With PBEsol, we obtain for B1 InP a volume per atom of 20.3 Å³/atom. Experimentally, InP (F-43m) has a volume of 25.27 Å³/atom (diffraction).
Calculations on Mg3 S1 Se2 in Immm with PBEsol yield a VRH shear modulus G of 47.46 GPa, a VRH Young's modulus of 115.9 GPa, a Poisson's ratio (Voigt–Reuss–Hill average) of 0.221, a speed of sound (longitudinal, polycrystalline) of 5.923 km/s and a polycrystalline transverse sound velocity of 3.543 km/s.
Calculations on Al3 In1 N6 Sc2 in P-3m1 (biaxially strained by +0.8% in the (0001) plane) with r2SCAN yield a length of lattice vector a of 3.076 Å, a unit-cell parameter c of 14.91 Å, a density ρ of 5.026 g/cm^3, a mean nearest-neighbour (NN) spacing of 2.133 Å, a shortest Sc–X distance (X in the first shell) of 2.216 Å and a distance from Sc to its farthest first-shell neighbor of 2.217 Å.
Calculations on N4 Ti3 in R-3m with r2SCAN yield a volume per atom of 9.9 Å³/atom.